crystal	symmetry	system	experiment	functional	remark	result
ordered Sn0.5Si0.5O2	Cmmm	Ge dopant on a Si site, 1-in-4 replacement	-	evGW0@r2SCAN	-	theoretical widest gap near the Fermi level 4.431 eV; theoretical gap between filled and empty levels 4.431 eV
AlGa3As3Sb	R3m	(11-20) facet, 8.2 Å thick film	-	HSEsol	-	ionization potential 5.35 eV
In3Zn8Ca3	C2/m	neutral In vacancy defect (8-fold site), 28 atoms per supercell, pure elements as reference	-	r²SCAN	-	formation energy 1.38 eV
LuOBr	R-3m	nanosheet, thickness 1 layer	-	r2SCAN+D4	-	hole mass (harmonic mean over directions) 1.424 m_e
Rb2PoBr6	Fm-3m	In dopant on a Po site, 1-in-4 replacement	-	GGA-PBEsol	doubtful: the cell isn't fully relaxed	net spin moment of the cell 0.579 μB; largest spin moment on one atom 0.046 μB
PbY6GeC2	Fm-3m	-	-	WC	-	formation energy -0.64 eV/atom
Al2Ga3AsP3Sb	C2	-	-	r²SCAN	-	energy of mixing from Ga3Al2P4Sb and Ga3Al2As4Sb in the Imm2 structure 2.819 meV/atom
Ba4Rh2AuZn	P-6m2	(11-20) surface, 6.8 Å film	-	r²SCAN	-	mean distance to the nearest neighbour 2.793 Å; distance between the film's outermost nuclei 4.919 Å; shortest distance between two atoms 2.403 Å
MnAl3Zn2S8	R-3m	-	-	HSE	-	largest spin moment on one atom 4.091 μB
Ba2CoN2	I4/mmm	(001) surface, 6.3 Å film	-	GGA-PBEsol	-	work function 1.41 eV
In4CuAg	Cccm	Pd dopant on a Cu site, 1-in-6 replacement	-	GGA-PBEsol	doubtful	density of states within about 0.4 eV of the Fermi level 0.355 states/eV per atom
Ir2HfMg	Fm-3m	(110) facet, 11.2 Å thick film	-	MS1	doubtful: it includes the strain energy of another functional's geometry	surface energy 2.34 J/m2
TiBr2Cl	Ama2	-	-	rVV10	-	density of states within about 0.4 eV of the Fermi level 1.046 states/eV per atom; highest zone-centre vibration of the computed cell 325.0 cm⁻¹; largest spin moment on one atom 0.138 μB
Bi2Y3S	P-3m1	(10-10) facet, 14.6 Å thick film	-	GGA-PBEsol	-	surface energy 1.18 J/m2
ZrSSe	P2/m	neutral S vacancy defect, 24-site supercell	undoped ZrSSe (alloy, P-3m1): band gap 1.32 eV (optical absorption)	DSH	-	theoretical widest gap near the Fermi level 1.367 eV; theoretical gap between filled and empty levels 0.000 eV
OsHBrCl5	Cm	-	-	r2SCAN+D3(BJ)	doubtful	electron effective mass 1.33 m_e